Simulation summary

* Zr4InN2 [Cmcm]: the RPA on the volume (on r²SCAN's orbitals) RPA equilibrium volume 16.35 Å³/atom
* Cr3Si-type Nb3Rh: the RPA on the volume (on r²SCAN's orbitals) RPA equilibrium volume 16.97 Å³/atom; vs experimental value: volume = 16.73 Å³/atom (diffraction)